{"compound": "Ba₂Al₉", "space_group": "R3̄c", "method": "r²SCAN", "calculated energy band gap [eV]": 0.0}
{"compound": "KNiO", "space_group": "Fmmm", "method": "r²SCAN", "calculated energy band gap [eV]": 0.3}
{"compound": "Fr₆AlSb₃", "space_group": "P2₁/m", "method": "r²SCAN+rVV10", "calculated energy band gap [eV]": 0.6}
{"compound": "Cu2CdSiS4", "space_group": "I-42m", "method": "HSE06", "calculated energy band gap [eV]": 2.4, "measured": "Cu2CdSiS4 (wurtz-stannite, Pmn21): band gap 2.45 eV (300 K, indirect)"}
{"compound": "LuMgAlO₄", "space_group": "Pnma", "method": "HSE06", "calculated energy band gap [eV]": 5.9}
{"compound": "KBiOTe", "space_group": "P4/nmm", "method": "HSE06", "calculated energy band gap [eV]": 0.8}
{"compound": "Ba₂WO₅", "space_group": "Pnma", "method": "HSE06", "calculated energy band gap [eV]": 4.3, "measured": "band gap 3.9 eV (powder, UV-vis diffuse reflectance)"}
{"compound": "SrNb₂O₆ (strontium metaniobate)", "space_group": "P2₁/c", "method": "HSE06", "calculated energy band gap [eV]": 4.5, "measured": "band gap 4.18 eV (powder, UV-vis diffuse reflectance absorption edge)"}